Computed values

compound, space group, system, method, remark, result, experimental value
trigonal Al2 Ni1 Pd3 Zr2 (11-20) surface, P3m1, film thickness 6.3 Å, DFT (r2SCAN), -, γ_surf 1.9 J/m2, -
MgPtCu4, F-43m, "neutral Pt vacancy, 24-atom cell", r²SCAN+SOC, -, N(E) within ~0.4 eV of EF 0.356 states/eV per atom, -
monoclinic SrNb2O6, -, "S incorporated on the O sublattice (site 5 of 6), 1 of 24 replaced", hybrid DFT (HSE06), -, ΔE_sub 4.0 eV, -
tetragonal Ag1 Ga1 Te2, I-42d, "Y incorporated on the Ag sublattice, 1 of 8 replaced", hybrid DFT (HSE06), -, calculated max. energy gap near EF 1.029 eV; calculated electronic gap between occupied and empty levels 0.000 eV, "undoped Ag1 Ga1 Te2 (chalcopyrite, I-42d): band gap = 1.35 eV"
Pt2Ag3, P42/m, "(110) surface, 8.9 Å film", EAM (force field), -, γ_surf 2.0 J/m2, -
Co1 Fe1 Si1, -, "(010) slab, approx. thickness 7 Å, Rh instead of the outermost Co", DFT (r2SCAN), doubtful, work function Φ 4.9 eV, -
Hf1 Se1 Ti2, -, "(110) slab, roughly 10 angstroms thick, using the ordered phase's crystallographic axes, outermost titanium atoms replaced by manganese", PBEsol+DMFT, -, largest persistent d-electron local moment in the paramagnet 3.304 μB; largest instantaneous d-shell moment m_inst 3.487 μB, -
orthorhombic Nb2 Pb1 Sn2 Ti1 Zr3, Amm2, -, hybrid DFT (HSE06), -, formation enthalpy -0.3 eV atom⁻¹, -
Ge2HfTiO6, R3m, "(11-20) surface, 5.6 Å film", MACE-MPA-0 (machine-learned potential), -, γ_surf 0.4 J/m2, -
tetragonal As2 Cd1 Si1, P-4m2, "neutral As monovacancy, relative to the pure elements, supercell of 32 atoms", vdW-DF3-opt1, doubtful: it includes the strain energy of another functional's geometry, E_f 0.7 eV, -
tetragonal K3 Ni1 O2 (100) surface, P42/mnm, film thickness 12.0 Å, DFT (PBEsol), -, work function Φ 2.1 eV, -
orthorhombic Dy1 I1 S1, Pmmn, -, HISS, not the ground state, maximum site-projected spin moment 4.995 μB, -
tetragonal Hf1 Pt9 Sn2, P4/mmm, -, mBEEF, -, N(E) within ~0.4 eV of EF 0.304 states/eV per atom, -
wurtzite BP, -, "Cr incorporated on the B sublattice, 1 of 36 replaced", DFT (r2SCAN), -, total magnetic moment per cell 3 μB; maximum site-projected spin moment 2.457 μB, -
YbNi4As2, P42/mnm, -, PET-OMat-S (machine-learned potential), -, formation enthalpy -0.6 eV atom⁻¹, -
rhombohedral B2 In1 O6 Sr1, R-3, "Sn incorporated on the In sublattice, 1 of 4 replaced", DFT (r2SCAN), -, lattice constant a 4.992 Å; lattice parameter c 17.18 Å; average nearest-neighbor distance at the 6-coordinate dopant site 2.063 Å; ΔV/V (per-atom volumes) -1.165 %, -
orthorhombic Bi2 S2 Se1 (010) surface, Immm, film thickness 5.5 Å, DFT (r2SCAN), -, CBM depth below vacuum 3.9 eV, -
TiPdIn, P63/mmc, "(10-10) surface, 8.0 Å film", r²SCAN+D3(BJ), -, calculated band gap 0.0 eV, -
Ag, Fm-3m, -, HISS, -, calculated band gap 0.0 eV, "band gap = 0 eV (a metal, no gap)"
CsAuTe2Se, C2/c, "(001) surface, 11.4 Å film", DFT (LDA), -, valence band maximum below the vacuum level 4.9 eV, -
tetragonal Al1 In2 Zr1 (100) surface, I4/mmm, film thickness 8.2 Å, DFT (r2SCAN), -, γ_surf 1.4 J/m2, -
La5Ir2Zn5, C2/m, "(100) surface, 17.2 Å film", MS-PBEl, -, work function Φ 2.5 eV, -
trigonal As4 Hf3 Ti1, P3m1, -, PET-OMat-S (machine-learned potential), -, shear modulus (VRH average) 66.28 GPa; VRH Young's modulus 168.7 GPa; second-order elastic constant C11 178.7 GPa; second-order elastic constant C12 78.96 GPa; second-order elastic constant C13 101.2 GPa; second-order elastic constant C33 198.8 GPa, -
hcp Fe, -, "substitutional Co, 1 of 36 replaced", MS0, -, N(E) within ~0.4 eV of EF 0.800 states/eV per atom; spin polarization near the Fermi level -58.68 %; total magnetic moment per cell 96.62 μB; maximum site-projected spin moment 2.721 μB, -
trigonal In3 La9 O2, P-3m1, "neutral O monovacancy, 28-site supercell", DFT (PBEsol), -, N(E) within ~0.4 eV of EF 1.070 states/eV per atom, -
orthorhombic MnAl6, -, -, BEEF-vdW, -, N(E) within ~0.4 eV of EF 0.344 states/eV per atom, -
monoclinic Al2 As3 Ga3 Sb2 (010) surface, Cm, film thickness 8.3 Å, hybrid DFT (HSE06), -, γ_surf 0.6 J/m2, -
hexagonal Al2 Ca1 Ni3, P6/mmm, "neutral Ni monovacancy, 36-site supercell", DFT (r2SCAN), -, N(E) within ~0.4 eV of EF 0.436 states/eV per atom, -
hexagonal C2 In1 Zn1 Zr4, P-6m2, "Ga incorporated on the Zn sublattice, 1 of 4 replaced", r²SCAN+SOC, -, ΔE_sub -1.0 eV, -
S1 Se7 Sn4, -, "Cl incorporated on the Se sublattice (site 7 of 7) in a sheet, 1 of 21 replaced", hybrid DFT (HSE06), doubtful, work function Φ 5.1 eV, -
bcc V, -, "substitutional Ti, doped with 6.25% titanium", DFT (r2SCAN), -, lattice constant a 2.999 Å; average nearest-neighbor distance at the 8-coordinate dopant site 2.645 Å; ΔV/V (per-atom volumes) 1.566 %, -
VWPd4, P4/mmm, -, DFT (LDA), doubtful: it includes the strain energy of another functional's geometry, formation enthalpy -0.2 eV atom⁻¹, -